First-principles data

Crystal, Space group, System, measured, Method, Remark, Result
Mo2S3Se, P21/m, "sheet, 1 layer", -, r²SCAN+D3(BJ), doubtful, ionization energy 6.2 eV
(001) Al4GeO8 surface, "C2/m, monoclinic", 7.6 Å thin film, -, DFT (PBEsol), -, avg. NN distance rNN 1.793 Å; geometric slab thickness excluding atomic radii 6.780 Å; closest atom–atom distance 1.729 Å
Cr3Si-type Nb3Sb, -, -, volume = 18.19 Å³/atom (diffraction), DFT (PBE), -, V/N 19 A^3/atom
zinc(II) selenide, -, "film with its surfaces parallel to the (110) planes, thickness ≈ 8 Å", -, PBEsol+D3(BJ), -, CBM depth below vacuum 3.8 eV